We ran rev-vdW-DF2 on Hf2VS6 [R-3] (at 2 GPa) and found that its volume per atom is 19 Å3/atom. When HfSi5N8 [I-4] is calculated with DFT-PBEsol, the volume per atom is 10 Å3/atom. When K2CdSnI6 [R3] is calculated with hybrid DFT (HSE06), the volume per atom is 43 Å3/atom. When ZrFeRu4 [F-43m] is calculated with DFT (r2SCAN), the volume per atom is 16 Å3/atom. When LiZnIn2 [R-3m] is calculated with hybrid DFT (HSE06), the volume per atom is 21 Å3/atom. When Na3Mg4Y [P4/mmm] is calculated with PBEsol+U, the volume per atom is 28 Å3/atom. We ran DFT-PBEsol on CoCu5Pd3 [Imm2] (under 5 GPa) and found that its volume per atom is 12 Å3/atom. When Na2CdBr4 [Cmmm] (uniaxial strain ∥ [001]: -2.25%) is calculated with SevenNet-l3i5 (machine-learned potential), the volume per atom is 31 Å3/atom. When AgC4N3 [Ima2] is calculated with rev-vdW-DF2, the volume per atom is 15 Å3/atom. We ran PET-OMAD-S (machine-learned potential) on Sn4CdSe2Te3 [R3m] and found that its volume per atom is 28 Å3/atom. We ran DFT-PBEsol on Pb3ZnS4 [R-3m] and found that its volume per atom is 23 Å3/atom. When VCo2Si [Fm-3m] is calculated with DFT (r2SCAN), the volume per atom is 11 Å3/atom. When CoIn2 [Fm-3m] is calculated with AM05, the volume per atom is 19 Å3/atom. When CoIn2 (Fddd) is measured, the volume is 18.46 Å³/atom (diffraction). We ran MACE-MPA-0 (machine-learned potential) on Sc2S [P63mc] and found that its volume per atom is 21 Å3/atom. We ran DFT-PBEsol on Ru3ZnSi2 [P4/mmm] (under 9 GPa) and found that its volume per atom is 12 Å3/atom. We ran SG4 on ordered CuInSe1.75S0.25 [Imm2] (uniaxial strain ∥ [010]: -3.6%) and found that its volume per atom is 23 Å3/atom.